Mg2CdZn5Se8 (R3m), -2% biaxial strain in the (0001) plane by DFT (PBEsol) -> volume 24 Å³/atom
trigonal Ga1 In1 P2 (P3m1), +2% uniaxial strain along [0001] by CHGNet 0.3.0 (machine-learned potential) -> energy relative to the unstrained cell 1.268 meV/atom, uniaxial stress, positive in tension 0.862 GPa
orthorhombic Hg1 Mg1 Se1 Te1 (Pmm2) by HSE06 hybrid DFT -> calculated band gap 1.1 eV
trigonal Co2 Ni1 Si6 (P-3m1), at 6 GPa by MACE-MPA-0 (machine-learned potential) -> volume 13 Å³/atom
orthorhombic Ge1 O5 W1 (Pmm2) by CHGNet 0.3.0 (machine-learned potential) -> lowest optical phonon at the zone centre (negative if imaginary) -154.4 cm⁻¹
orthorhombic Al3 Mo1 Ni1 Pt1 (Amm2), -1.2% uniaxial strain along [100] by r2SCAN meta-GGA -> longest distance from Mo to its first shell of neighbours 2.963 Å, mean transverse strain 0.472 %
ice VIII (water), +5.4% shear strain between [110] and [001] by PBEsol+D3(BJ) -> calculated band gap 5.2 eV; vs experiment: unstrained H2O (ice, P63/mmc): optical gap = 7.4 eV (ultraviolet absorption edge)
trigonal Cd3 S1 Se5 Zn3 (P3m1) by MACE-MPA-0+D3(BJ) (machine-learned potential) -> shear modulus (Hill average) 16.90 GPa, Young's modulus (Hill average) 46.05 GPa, elastic constant C11 78.63 GPa, elastic constant C12 45.38 GPa, elastic constant C13 37.10 GPa, elastic constant C33 107.7 GPa
cubic Al1 S8 V4 (F-43m), +2.25% shear strain between [001] and [110] by MACE-MPA-0 (machine-learned potential) -> energy relative to the unstrained cell 1.320 meV/atom, shear stress 1.075 GPa
K2PdC2 (P-3m1), +1.2% uniaxial strain along [0001] by DFT (PBE) (remark: without LO-TO splitting) -> top optical phonon 1809 cm-1; vs experiment: unstrained K2PdC2 (P-3m1): highest zone-centre phonon = 1850 cm⁻¹ (powder, Raman)
HfTaTi2Si4 (Pmmm), at 3 GPa by DFT (PBEsol) -> density of states within about 0.2 eV of the Fermi level 0.548 states/eV per atom
orthorhombic VTe (vanadium monotelluride) (Cmcm) by WC (remark: doubtful: it relaxed to a cell whose proportions differ from the given one's by over 8%) -> calculated band gap 0.1 eV
rhombohedral C3 Hf2 N1 Zr2 (R3m) by DFT (PBE) -> energy of formation -1.2 eV/atom
tetragonal As3 Na5 Sr2 (I4/mmm) by rSCAN -> hole mass (harmonic mean over directions) 0.796 m_e
rhombohedral GeC (germanium carbide) (R-3m) by DFT-LDA -> lowest optical phonon at the zone centre (negative if imaginary) 132.8 cm⁻¹
orthorhombic Ba2 O9 Sr1 Ti3 (Cmmm), +2% biaxial strain in the (001) plane, other dimensions held by SevenNet-l3i5 (machine-learned potential) -> energy relative to the unstrained cell 11.63 meV/atom, mean in-plane stress, positive in tension 6.916 GPa
Zr3N (R-3c), -2.25% biaxial strain in the (0001) plane by PET-OMAD-S (machine-learned potential) (remark: without LO-TO splitting) -> top optical phonon 541 cm-1
tetragonal Cd1 O2 Sn1 (P4mm) by r2SCAN+D3(BJ) -> energy of formation -1.1 eV/atom
tetragonal Ge2 Hf3 (P4/mbm), -1% biaxial strain in the (110) plane by DFT (PBEsol) -> density of states within about 0.2 eV of the Fermi level 0.673 states/eV per atom, energy relative to the unstrained cell 3.184 meV/atom, mean in-plane stress, positive in tension -2.727 GPa
trigonal Fe1 Ni4 Pt1 (P3m1), +1% biaxial strain in the (0001) plane, other dimensions held by DFT (PBE) -> net moment 0.9 μB/atom
cubic Ga1 Pt7 (Fm-3m) by r2SCAN meta-GGA (remark: doubtful: it includes the strain energy of another functional's geometry) -> energy of formation -0.2 eV/atom
cubic CdV2O6 (cadmium metavanadate) (Fm-3m) by MS2 -> calculated smallest direct gap 0.252 eV
monoclinic WO3 (P21/c), +5.4% shear strain between [100] and [010] by PET-MAD-S 1.6 (machine-learned potential) -> energy relative to the unstrained cell 5.285 meV/atom, shear stress 2.480 GPa
rhombohedral Mg1 O8 Ti4 (R-3m), +1% biaxial strain in the (0001) plane by GFN1-xTB (tight binding) -> density of states within about 0.4 eV of the Fermi level 0.644 states/eV per atom, energy relative to the unstrained cell 1.453 meV/atom, mean in-plane stress, positive in tension 2.296 GPa
tetragonal O6 Sn1 Sr2 Ti1 (P4/mmm) by DFT (PBEsol) -> volume 13 Å³/atom
rhombohedral Al4 C5 Hf1 Zr1 (R3m), -3% biaxial strain in the (11-20) plane by DFT (PBE) -> volume 12 Å³/atom
orthorhombic As1 In3 P1 Sb1 (Imm2) by DFT (PBEsol) -> elastic Debye temperature 232.1 K
trigonal Ge2 Sb1 Sc1 Te5 (P3m1), +1% biaxial strain in the (10-10) plane, other dimensions held by rev-vdW-DF2 -> mean electron mass 0.22 m_e
CuPt-ordered InGaAs2 by PBE+D3(BJ) -> volume 26 Å³/atom
Pt2Ni3Cu5 (C2/m), -3% uniaxial strain along [100] by DFT (PBE) -> volume 12 Å³/atom
trigonal Hf3 Se8 Te2 V2 (P3m1), +1.5% uniaxial strain along [1-100] by DFT-LDA -> density of states within about 0.4 eV of the Fermi level 0.496 states/eV per atom, spin polarisation near the Fermi level 56.18 %, largest spin moment on one atom 1.423 μB
CuPt-ordered InGaSb2 (R3m), +1% biaxial strain in the (11-20) plane by DFT (PBEsol) -> density of states within about 0.2 eV of the Fermi level 0.029 states/eV per atom, energy relative to the unstrained cell 1.799 meV/atom, mean in-plane stress, positive in tension 0.908 GPa